| Crystal | Symmetry | Case | experiment | Theory | Remark | Result |
|---|---|---|---|---|---|---|
| AlCaSr2 | P4mm | - | - | MACE-MPA-0 (machine-learned potential) | - | wavenumber of the lowest-lying optical phonon at the Brillouin zone centre (negative if imaginary) 61.19 cm^-1 |
| Ca2AuO2Br | R-3m | - | - | MACE-MPA-0 (machine-learned potential) | - | formation energy per atom -2.2 eV atom⁻¹ |
| Al2Sc3YN6 | P2/m | - | - | DFT-PBEsol | doubtful: the gap is so narrow that the bands may be inverted | conduction-band effective mass 0.18 mₑ |
| NiInLa2B2N2 | P-4m2 | - | - | SevenNet-0 (machine-learned potential) | - | wavenumber of the lowest-lying optical phonon at the Brillouin zone centre (negative if imaginary) 68.02 cm^-1 |
| TaTi3Si8 | C222 | - | - | SCAN | - | N(E) within ~0.4 eV of E_F 0.269 states/eV per atom |
| NbV3Ta2 | R-3m | - | - | HSE12s | - | volume 16 Å^3/atom |
| Th2NAsO | P3m1 | - | - | r2SCAN+D3(BJ)-ATM | - | wavenumber of the lowest-lying optical phonon at the Brillouin zone centre (negative if imaginary) 92.29 cm^-1; direction-averaged optical dielectric constant 8.652; isotropically averaged refractive index n(λ → ∞) 2.942 |
| Ni5MnPtFe | P4/mmm | - | - | hybrid DFT (HSE06) | - | formation energy per atom -0.3 eV atom⁻¹ |
| Mg2STe | P3m1 | - | - | DFT (r2SCAN) | - | volume 28 Å^3/atom |
| CaTaN2 | R-3m | - | formation enthalpy -643.7 kJ/mol, or -1.668 eV/atom (powder, high-temperature oxide melt drop solution calorimetry) | RPA@r2SCAN | doubtful: it includes the strain energy of another functional's geometry | formation energy per atom -1.3 eV atom⁻¹ |
| Cr4NbTa | F-43m | on the lattice of HfNbCr4 | - | MACE-MPA-0 (machine-learned potential) | without LO-TO splitting | highest Γ-point phonon frequency 268 cm^-1 |
| MoTl6O12 | R-3 | - | - | DFT (r2SCAN) | - | formation energy per atom -1.0 eV atom⁻¹ |
| CuAg2Al3O6 | C2/m | - | - | DFT-PBEsol | - | volume 11 Å^3/atom |
| Rb3RhH6 | Fm-3m | -1.6% uniaxial strain along [110] | - | DFT-PBEsol | - | strain energy 0.457 meV/atom; uniaxial stress (tension positive) -0.578 GPa |
| GaLuCO | R-3m | - | - | SevenNet-l3i5+D3(BJ) (machine-learned potential) | - | volume 13 Å^3/atom |
| Ir7Ru | Fm-3m | - | - | PET-OMAD-S (machine-learned potential) | - | VRH shear modulus G 262.9 GPa; aggregate Young's modulus Y (VRH) 641.6 GPa; c11 674.0 GPa; c12 237.0 GPa; c44 297.4 GPa; ν_H 0.221 |
| Mo3W2 | Fmmm | - | - | GAM | - | volume 16 Å^3/atom |
| LiK3Rb2O2Te | Pmm2 | - | - | DFT (r2SCAN) | doubtful | hole conductivity effective mass (directional harmonic mean) 2.589 mₑ |
| WMoTa10 | C2/m | - | - | EAM (force field) | - | transverse sound velocity v_t of the polycrystalline aggregate 2.167 km/s; Debye temperature from elastic constants 278.4 K |
| 3R-copper(I) aluminate | - | +1% biaxial strain in the (10-10) plane | - | DFT-PBEsol | - | calculated direct band gap 2.477 eV |
| CrRbS2 | R3m | +1% biaxial strain in the (10-10) plane | - | DFT (r2SCAN) | - | wavenumber of the lowest-lying optical phonon at the Brillouin zone centre (negative if imaginary) 81.90 cm^-1 |
| PdTeO3 | P21/m | +0.5% biaxial strain in the (001) plane | - | rVV10 | - | wavenumber of the lowest-lying optical phonon at the Brillouin zone centre (negative if imaginary) 85.99 cm^-1 |
| ZnMgO2 | Pmc21 | - | - | r2SCAN+D3(BJ)-ATM | - | volume 12 Å^3/atom |
| ZnAg2GeTe4 | I-4 | - | - | PET-OMat-S (machine-learned potential) | - | formation energy per atom -0.2 eV atom⁻¹ |
| Fr2BaSrF6 | Fm-3m | - | - | HISS | - | calculated direct band gap 8.409 eV |
| ZnCo4Sc | F-43m | +3% uniaxial strain along [111] | - | DFT-PBEsol | - | wavenumber of the lowest-lying optical phonon at the Brillouin zone centre (negative if imaginary) 124.1 cm^-1 |
| SnGa2Al2As2Se | C2 | - | - | TM | doubtful | hole conductivity effective mass (directional harmonic mean) 0.466 mₑ |
| fluorite-type BaBr2 | Fm-3m | - | - | DFT (LDA) | - | wavenumber of the lowest-lying optical phonon at the Brillouin zone centre (negative if imaginary) 107.0 cm^-1 |
| Au4Rb6BrCl | I4/mmm | - | - | mBEEF | - | volume 37 Å^3/atom |
| AlGaP2 | P2/m | - | - | DFT (r2SCAN) | - | compression modulus 81 GPa |
| ScSI | R-3m | - | - | TM | doubtful: it includes the strain energy of another functional's geometry | formation energy per atom -1.7 eV atom⁻¹ |
| SnNbBa2O6 | Fm-3m | - | - | TPSS | - | volume 15 Å^3/atom |